Calculated properties

HSE06 hybrid DFT predicts that Ca6Ga7Nb3O24 in R-3c has a calculated smallest direct band-gap energy E$_g$,dir of 4.24 eV.
r2SCAN with independent particles and HSE06's gap, at long wavelengths predicts that monoclinic Ti$_3$Ba$_8$SiS$_{16}$ in Cm, no. 8 has a long-wavelength birefringence in the independent-particle approximation of 0.011 and a zero-frequency IPA refractive index n(0) of 2.22.
r2SCAN meta-GGA gives hexagonal PtPd$_2$Mg$_3$Ca$_3$ in P$\bar{6}$2m, no. 189 a net magnetization of 0.0 Bohr magnetons per atom.
r2SCAN meta-GGA predicts that monoclinic potassium hexabromostannate(IV) has a high-frequency dielectric constant of 3.36.
r2SCAN meta-GGA gives trigonal SnZnK$_7$Rb in P3m1, no. 156 a ρ(300 K) of 7 μΩ-cm.
r2SCAN meta-GGA gives cubic Be$_5$Re in F$\bar{4}$3m, no. 216 a formation energy of 0.0 eV/atom.
at 1550 nm, r2SCAN carried to HSE06's gap by Miller's rule predicts that orthorhombic Zn$_2$PCl in Pna2$_1$, no. 33 (wavelength: 1550) has a largest effective NLO coefficient among phase-matching directions at 1550 nm of 0.00 pm/V, a nonlinear optical figure of merit d²/n³ for phase matching at 1550 nm of 0.00 pm²/V², a d$_{powder}$(1550 nm) of 9.18 pm/V and a max. d$_{SHG}$ (all polarizations parallel, λ = 1550 nm) of 18.04 pm/V.
r2SCAN meta-GGA gives TiTe in P-6m2 a formation energy of -0.7 eV/atom.
r2SCAN meta-GGA predicts that orthorhombic NbCsB$_2$O$_6$ in Pmn2$_1$, no. 31 has a mass density of 3.86 g/cm³, a decomposition energy (negative if stable) of -12 meV atom⁻¹ and a cohesive energy of 6.37 eV/atom.
optB86b-vdW gives rhombohedral Pt$_2$TeSe in R3m, no. 160 a mass density of 11.58 g/cm³, a decomposition energy (negative if stable) of 38 meV atom⁻¹ and a N(E$_F$) of 0.53 per eV per atom.
r2SCAN, for the best-conducting or the mean polarisation gives Chevrel phase Mo$_6$InSe$_8$ in R$\bar{3}$, no. 148 (remark: above a zero of ε1 at 0.55 eV that is too damped to count) an energy ħω_pl of the lowest plasma resonance (highest-conductivity or mean polarisation) of 21.56 eV.
r2SCAN+rVV10 gives KAuBr3 in C2/m a calculated E$_P$ at the smallest direct gap of 2.15 eV.
r2SCAN meta-GGA predicts that triclinic yttrium metaborate in P1, no. 1 has a formation energy of -2.9 eV/atom.
r2SCAN+rVV10 predicts that hexagonal In$_3$Ta$_3$O$_{12}$B$_2$ in P$\bar{6}$2m, no. 189 has a net magnetization of 0.0 Bohr magnetons per atom.
r2SCAN+rVV10 predicts that α-BiBr in C2/m has an atomic volume of 35 A^3/atom. As measured, it has a volume of 33.90 Å³/atom (diffraction).
r2SCAN meta-GGA predicts that cubic AlRh$_2$Mg in Fm$\bar{3}$m, no. 225 has a lowest E$_f$ (antisite pair) of 0.11 eV.
r2SCAN meta-GGA predicts that hexagonal lithium cesium tungstate in P6$_3$, no. 173 has a formation energy of -2.4 eV/atom.
r2SCAN meta-GGA predicts that cubic digold sulfide in Pn$\bar{3}$m, no. 224 has an atomic volume of 25 A^3/atom. Measurements on Au2S (Pn-3m) find a volume of 21.09 Å³/atom (diffraction).
r2SCAN+D4 predicts that Sb3AsO2S4 in P1 has a mass density of 4.72 g/cm³ and a decomposition energy (negative if stable) of 36 meV atom⁻¹.
PBEsol, Reuss's bound at 300 K gives Ga2Al4Si5P5 in R3m a bulk modulus in the Reuss approximation at 300 K calculated with the PBEsol functional of 83.6 GPa.
r2SCAN meta-GGA gives orthorhombic ZnRb$_2$GeO$_4$ in Cmc2$_1$, no. 36 a net magnetization of 0.0 Bohr magnetons per atom.
G₀W₀@r2SCAN predicts that tetragonal HgTl$_2$GeSe$_4$ in I$\bar{4}$2m, no. 121 (start: r²SCAN) has a minimum direct band gap E$_g$ (G0W0 on r2SCAN) of 1.55 eV and an E$_g$,dir − E$_g$ (G0W0 on r2SCAN) of 0.02 eV.
r2SCAN meta-GGA gives YRhGeH2 in P63/mmc a phonon-limited resistivity at 300 K along the most conductive direction (r2SCAN) of 34.51 μΩ-cm.
Boltzmann equation in PET-MAD, on a structure that the potential relaxed and DFT didn't predicts that trigonal RhZn$_3$CuO$_5$ in P3m1, no. 156 (temperature: 300) has a MLIP-BTE ⟨κ$_{lat}$⟩ at 300 K of 22.85 W m⁻¹ K⁻¹, a BTE-calculated κ$_{latt}$ in the direction of easiest heat flow at 300 K (ML interatomic potential) of 27.29 W m⁻¹ K⁻¹, a lattice thermal conductivity along the least conductive direction at 300 K (BTE, machine-learned potential) of 13.99 W m⁻¹ K⁻¹, a ratio of κ$_L$ along the most conductive direction to that along the least conductive at 300 K (Boltzmann transport, ML interatomic potential) of 1.95, a directionally averaged lattice thermal conductivity κ$_L$ of the isotopically pure crystal at 300 K from the phonon BTE with an ML potential of 24.70 W m⁻¹ K⁻¹ and an average fractional linewidth Γ/ω at T = 300 K from the phonon BTE with an ML potential of 0.7 %.
at 0 K, r2SCAN gives NaOCN in R3m a largest component of the clamped Pockels tensor of 0.71 pm/V, a constant-strain EO figure of merit n³r in the most favorable direction of 3.0 pm/V and a largest clamped electro-optic figure of merit n³r/ε with ε along the field of 0.58 pm/V.
r2SCAN+rVV10 gives trigonal Hg$_3$Sb$_2$O$_6$ in P$\bar{3}$1m, no. 162 a net magnetization of 0.0 Bohr magnetons per atom.
r2SCAN+rVV10 predicts that rhombohedral calcium hexafluoroplumbate(IV) in R$\bar{3}$, no. 148 has a mass density of 4.84 g/cm³, a decomposition energy (negative if stable) of 29 meV atom⁻¹ and a cohesive energy of 4.26 eV/atom.
r2SCAN+rVV10, averaged at 300 K gives TlInS2-III in P63/mmc a ⟨m$_h$*⟩ of 0.42 m_0.
r2SCAN meta-GGA gives Rb2LiPO4 in F-43m, No. 216 a formation energy of -2.4 eV/atom.
DFT-LDA gives rhombohedral Ta$_2$NaRbO$_6$ in R3m, no. 160 a net magnetization of 0.0 Bohr magnetons per atom.
DFT (PBEsol) gives NaZnPO4 in I-4 an atomic volume of 13 A^3/atom. Experimentally, NaZnPO4 (P21/c) has a volume of 12.75 Å³/atom (diffraction).
DFT (PBE) predicts that rhombohedral Nb$_4$PN$_2$Cl$_2$ in R3m, no. 160 has a net magnetization of 0.0 Bohr magnetons per atom.